AlInB2Sb4 (P-4m2), -1% biaxial strain in the (110) plane
functional: GGA-PBE
average volume per atom: 24.9 Å3/atom

rutile TiO2 (P42/mnm), at 10 GPa
functional: PET-MAD-S 1.6 (machine-learned potential)
average volume per atom: 10.0 Å3/atom
expt.: TiO2 (P42/mnm) at ambient pressure: volume 10.41 Å³/atom (diffraction)

HfO4Zr (Cmmm)
functional: rev-vdW-DF2
average volume per atom: 12.6 Å3/atom

BiLuO6Sc2 (P4/mmm)
functional: DFT-LDA
average volume per atom: 12.3 Å3/atom

Ge5N8Si (Pm), uniaxial strain ∥ [010]: +0.75%
functional: GGA-PBE
average volume per atom: 12.4 Å3/atom

O4SiTi (Cmmm)
functional: revPBE
average volume per atom: 9.5 Å3/atom

AlGaGe2Mn2 (P4mm)
functional: MACE-MPA-0 (machine-learned potential)
average volume per atom: 14.9 Å3/atom

InSeTeTl (Ima2)
functional: r²SCAN
average volume per atom: 31.6 Å3/atom